Crystal & Space group & System & Functional & Remark & Result & expt. \\
\hline
alpha-titanium nitride bromide & Pmmn & +0.75% (001) biaxial strain & HSEsol & - & calculated E_gap 1.44 eV & - \\
KSbS₂ & R3̄m & - & r2SCAN & doubtful & hole conductivity effective mass (directional harmonic mean) 1.253 m_e & - \\
MoP & P-6m2 & - & SevenNet-0 (machine-learned potential) & - & elastic constant C44 102.7 GPa; Hill-averaged Poisson ratio 0.364; longitudinal acoustic velocity (polycrystalline average) 6.726 km s⁻¹; v_t (polycrystal) 3.106 km s⁻¹; Θ_D (elastic) 426.2 K & Debye temperature 573 K (hexagonal WC-type, single crystal, calorimetric, specific heat) \\
SnSSe & - & sheet, on the lattice of MoSSe & r2SCAN & - & electronic DOS in a window of about ±0.2 eV centered on the Fermi energy 0.622 states/eV per atom & - \\
hcp ruthenium & P6₃/mmc & +0.75% (101̄0) biaxial strain & r2SCAN & - & electronic DOS in a window of about ±0.2 eV centered on the Fermi energy 0.802 states/eV per atom; average v_F 6.582 10⁵ m/s; strain energy per atom 3.271 meV per atom; average in-plane stress (tensile positive) 5.224 GPa & - \\
In₄AlBP₆ & P3m1 & - & LAK & - & calculated E_gap 0.00 eV & - \\
yttrium scandium indium nitride YSc₂In₃N₆ & Cm & +1.2% (001) biaxial strain & PBE & doubtful & hole conductivity effective mass (directional harmonic mean) 0.905 m_e & - \\
Hg₂PCl & P3m1 & - & PET-MAD-S 1.6 (machine-learned potential) & without LO-TO splitting & highest phonon wavenumber at q = 0 (without LO–TO splitting) 301 cm^-1 & - \\
GeBiSb₃S₇ & P3m1 & - & r2SCAN & - & calculated E_gap 0.68 eV & - \\
Sr2HfGeO6 & Fm-3m & - & PBE0@PBE & - & calculated E_gap 6.68 eV & - \\
cristobalite-type germania & P4₁2₁2 & +2.4% (001) biaxial strain & PBEsol & - & calculated E_gap 3.35 eV & unstrained GeO2 (rutile, P42/mnm): band gap 4.6 eV \\
Rb₃BrI₂ & P4/mmm & - & LDA & - & calculated E_gap 3.25 eV & - \\
ordered AgCl₀.₇₅Br₀.₂₅ & P4/mmm & - & PET-MAD-S 1.6 (machine-learned potential) & - & atomic volume 20.7 Å³/atom & - \\
barium tin oxide BaSnO₂ & P4mm & - & LDA & - & lowest zone-center optical phonon frequency (negative if imaginary) 132.8 cm^-1 & - \\
GST124 & - & free-standing 2D crystal, uniaxial Δa/a_0 = +1%, with a the shortest lattice vector & PBE & doubtful & ionization energy 4.58 eV & - \\
silica & P6₄22 & - & rigid-ion Morse (force field) & - & atomic volume 13.8 Å³/atom & volume 13.23 Å³/atom (diffraction) \\
rubidium iron chloride RbFeCl₃ & P6₃/mmc & +2% (0001) biaxial strain & MACE-MPA-0 (machine-learned potential) & - & strain energy per atom 1.907 meV per atom; average in-plane stress (tensile positive) 0.515 GPa & - \\
ordered W₀.₅Mo₀.₅SSe & P3m1 & at p = 1.5 GPa & GLLB-SC & - & calculated direct band gap 1.536 eV & W0.5Mo0.5SSe (alloy, P63/mmc): optical gap 1.74 eV (nanostructure, UV-Vis absorbance) \\
V2NbMoO8 & Cmmm & - & LDA & - & electronic DOS in a window of about ±0.4 eV centered on the Fermi energy 0.632 states/eV per atom; spin polarization around the Fermi energy 28.97 %; maximum atom-resolved spin moment 1.057 μB & - \\
B2 cobalt aluminide & - & - & PBE & - & atomic volume 11.6 Å³/atom & - \\
HfZr₂SiO₈ & P4̄m2 & - & PBE & - & atomic volume 11.0 Å³/atom & - \\
ordered RuBr₁.₅I₁.₅ & Amm2 & - & PBE+D3(BJ) & - & cell length a 5.976 Å; unit-cell edge length b 11.48 Å; unit-cell edge length c 6.669 Å; density 5.972 g/cm^3; avg. NN distance r_NN 2.579 Å; d_min(Ru–first shell) 2.538 Å & - \\
barium zirconium lead oxide Ba₃ZrPb₂O₉ & P4/mmm & - & PBE & doubtful & electronic DOS in a window of about ±0.4 eV centered on the Fermi energy 0.047 states/eV per atom & - \\
lead metaniobate & R3 & - & HSE06@PBE & - & calculated direct band gap 4.548 eV & - \\
hcp Ni & P63/mmc & +1.6% uniaxial strain along [1-100], other dimensions held & PBEsol & - & lowest zone-center optical phonon frequency (negative if imaginary) 140.2 cm^-1 & - \\
W-Mo compound WMo₆ & Fmmm & +2.25% (001) biaxial strain & PBEsol & - & longest Mo bond length in the first coordination shell 2.775 Å; out-of-plane strain normal to (001) -1.974 % & - \\
In4Ga2NSb5 & P3m1 & - & vdW-DF-C09 & - & heat of formation 0.06 eV/atom & - \\
L12 Ni₃Fe & - & +2.4% (110) biaxial strain & SevenNet-l3i5 (machine-learned potential) & - & strain energy per atom 14.12 meV per atom; average in-plane stress (tensile positive) 8.368 GPa & - \\
Ru-Ni-Cu compound RuNiCu₂ & Cm & -1% (100) biaxial strain & PBE & - & electronic DOS in a window of about ±0.2 eV centered on the Fermi energy 1.198 states/eV per atom; average v_F 2.101 10⁵ m/s; spin polarization around the Fermi energy -21.30 %; maximum atom-resolved spin moment 0.248 μB; strain energy per atom 2.973 meV per atom; average in-plane stress (tensile positive) -3.819 GPa & - \\
half-Heusler TiCoAs & - & sheared by +4.5% between the [001] and [110] axes & PET-OMAD-S (machine-learned potential) & - & lowest zone-center optical phonon frequency (negative if imaginary) 237.4 cm^-1 & - \\
InGa₂P₂As & Imm2 & uniaxial [100] strain of -1.2% & HSE06@PBE & - & calculated E_gap 1.47 eV & - \\
strontium aluminum hafnium oxide SrAl₂HfO₆ & R32 & at p = 4 GPa & r2SCAN & - & volumetric change -1.965 % & - \\